Calculated properties

bcc Fe, (111) face, film thickness 4.0 Å | AM05 (remark: doubtful: it includes the strain energy of another functional's geometry) | specific surface energy: 3.39 J/m^2; vs lab value: Fe (δ, Im-3m): mean surface energy = 2.08 J/m² (solid at melting point)
zinc-blende ZnSe (space group F-43m), (110) surface, 5.9 Å film | LDA | EA: 4.00 eV; vs lab value: electron affinity = 4.12 eV ((110) face, photoemission ionisation energy minus band gap)
HfZrSiGeO8 (space group I-4m2, #119) | LDA | calculated E_gap: 4.79 eV
HfZrN2 (space group P-6m2), V substituting for Zr, 1 in 9 | r2SCAN | DOS within ~0.4 eV of EF: 0.274 states/eV per atom
NbPt2 (space group Immm), (110) surface, 9.1 Å film | PBEsol | electron work function: 4.88 eV
NaCd2Ga (space group F-43m, #216) | PBE (remark: doubtful: the cell and its end members may not have kept one structure) | excess enthalpy over a mechanical mixture of Fm-3m NaCd3 and Fm-3m NaGa3: 17.78 meV atom⁻¹
Cs4Tl3InI8 (space group P-3m1) | PBE | Debye temperature from elastic constants: 87.70 K
GeSi2N4 (space group P21/m, #11), neutral V_N (site 4 of 4), 28-atom supercell | PBE+D3(BJ) (remark: doubtful) | total spin magnetic moment of the cell: 0.081 μB | maximum spin magnetic moment on a single atom: 0.029 μB